Computed values

Sc2Ti3Ge3 in P63/mcm, (11-22) surface
functional: r2SCAN
surface formation energy: 1.44 J/m²

Au3InSb2 in #139
functional: r2SCAN
G-modulus: 16 GPa
Young modulus: 45 GPa

AgIrO3 in Fd-3m
functional: r2SCAN
average volume per atom: 12.8 Å³ per atom

Li7Ta11N16 in #10
functional: r2SCAN
formation energy from the elements: -1.22 eV/atom

Ti4ZnN2 in Cmcm, (130) surface
functional: r2SCAN
F adsorption energy (r2SCAN): -2.65 eV

Sr12RuGe3H6O4 in #204
functional: r2SCAN
net spin moment: 0.00 μB per atom

MnWSb7(BF4)7F36 in #35
functional: r2SCAN+rVV10
formation energy from the elements: -2.64 eV/atom

Ag3VTe4(100) slab in #215
functional: r2SCAN
remark: may be polar
surface formation energy: 0.34 J/m²

4H-ZnSe
functional: r2SCAN+rVV10
average volume per atom: 22.4 Å³ per atom
experimental value: ZnSe (F-43m): volume = 22.76 Å³/atom (diffraction)

Y2Th4SnSe12 in #6
functional: r2SCAN+rVV10
formation energy from the elements: -1.85 eV/atom

W3Ni2N in #213
functional: r2SCAN
compression modulus: 327 GPa

VW3C4 in #194
functional: PBEsol
G-modulus: 252 GPa
Young modulus: 620 GPa